Computed values

Cd2Zn2S3Te [R3m] by PET-OMAD-S+D3(BJ) (machine-learned potential) => bulk modulus B0 63 GPa
IrNiGeSi [Pmn21] by r2SCAN => mean atomic volume 13.9 Å^3/atom
Mg4SeTe3 [I-42m] by PET-OMAD-S (machine-learned potential) => ΔHf -0.92 eV atom⁻¹
LiSmS2 [R-3m] by PBEsol+U+SOC => magnetic moment per atom 1.24 μB per atom
CaNiAsN [P4/nmm] by PBEsol (remark: without LO-TO splitting) => highest Γ-point phonon frequency 780 cm-1
SnPbSi [Imm2] by r2SCAN => electronic DOS in a window of about ±0.2 eV centered on the Fermi energy 0.163 states/eV per atom
BeZnTe2 [Pmn21] by r2SCAN => orientationally averaged effective hole mass (harmonic average) 0.315 m_0, energy relative to the P-4m2 phase -4.78 meV atom⁻¹
Cs3AgAuI [I4/mmm] by r2SCAN => electron effective mass 0.37 m_0
Rb2CsKAg4S4 [C2/m], (100) in-plane biaxial strain of +1% by LDA => calculated smallest direct gap 0.329 eV
Na2MgHfTe4 [P2/m] by r2SCAN => orientationally averaged effective hole mass (harmonic average) 0.317 m_0
Li6BiSb [P4/mmm], 1 + 1 superlattice by r2SCAN => ΔHf -0.70 eV atom⁻¹
InAlPAs [Pmm2], -1.2% biaxial strain in the (010) plane by r2SCAN => mean atomic volume 23.8 Å^3/atom
Ca2MgCd3Sb4 [Cm] by LDA (remark: doubtful) => electron effective mass 0.18 m_0
Zn2SnSeS3 [Cm] by r2SCAN => mean atomic volume 23.4 Å^3/atom
NaAlS2 [R3m] by PET-OMat-S (machine-learned potential) => mean atomic volume 18.4 Å^3/atom
LiZrIrPb [F-43m] by MS2 => orientationally averaged effective hole mass (harmonic average) 0.616 m_0
Cd7HgTe8 [P3m1] by PBEsol => elastic stiffness coefficient c13 27.61 GPa, elastic stiffness coefficient c33 70.49 GPa, elastic stiffness coefficient c44 11.43 GPa, Voigt-Reuss-Hill Poisson ratio ν_VRH 0.350, polycrystalline longitudinal elastic wave velocity vl 3.124 km/s, isotropic aggregate VS 1.499 km/s
BeCdSe2 [Pmc21] by PBEsol => bulk modulus B0 63 GPa
wurtzite boron phosphide [P63mc], +3% [11-20] uniaxial strain, lateral dimensions fixed by HSE06 => calculated energy band gap 1.49 eV; vs experiment: unstrained BP (adamantine, F-43m): band gap = 2.0 eV (300 K)
Ga2Se2Te [I41md], +1.5% biaxial strain in the (100) plane by MS1 => strain energy per atom 2.592 meV atom⁻¹, mean biaxial stress (tension positive) 0.758 GPa
BeZnS2 [P-4m2] by r²SCANh => calculated energy band gap 4.14 eV
NaLi2AgI4 [I-42m], -3% [110] uniaxial strain by PBEsol+D3(BJ) => calculated energy band gap 2.96 eV
Ti4Mn [I4/m] by SevenNet-l3i5 (machine-learned potential) => bulk modulus B0 120 GPa
K2GaF5 [P4/mmm] by r²SCAN+D3(BJ)-ATM => ΔHf -3.06 eV atom⁻¹
YHfNO2 [I212121] by PBEsol => bulk modulus B0 195 GPa
kesterite Cu2ZnGeTe4, (001) in-plane biaxial strain of -1.5% by PBEsol (remark: without LO-TO splitting) => highest Γ-point phonon frequency 216 cm-1
CoSi2 (cobalt disilicide) [I4/mcm], under 4.5 GPa pressure by PBEsol+DMFT => largest local d moment surviving at long times in the paramagnet 0.073 Bohr magnetons, largest equal-time local magnetic moment of any d shell 1.312 Bohr magnetons, quasiparticle mass renormalisation 1.147
InAl5N4As2 [R3], (0001) in-plane biaxial strain of +1.6% by PET-OMAD-S (machine-learned potential) => strain energy per atom 5.550 meV atom⁻¹, mean biaxial stress (tension positive) 3.562 GPa
AlSb (aluminum antimonide) by LDA => mean atomic volume 28.8 Å^3/atom; vs experiment: volume = 28.86 Å³/atom (diffraction)
In3GaS4 [Pm] by PET-OMAD-S (machine-learned potential) => mean atomic volume 22.3 Å^3/atom
In2AlP2As [Cm] by PBEsol => polycrystalline longitudinal elastic wave velocity vl 5.065 km/s, isotropic aggregate VS 2.768 km/s, elastic-constant Debye temperature TD 316.9 K
Cs2CaS2O8 [R-3m] by MACE-MPA-0 (machine-learned potential) => isotropic shear modulus μ (Hill approximation) 8.37 GPa, E_VRH 23.17 GPa, elastic stiffness coefficient c11 53.55 GPa, elastic stiffness coefficient c12 37.41 GPa, elastic stiffness coefficient c13 19.01 GPa, elastic stiffness coefficient c33 47.36 GPa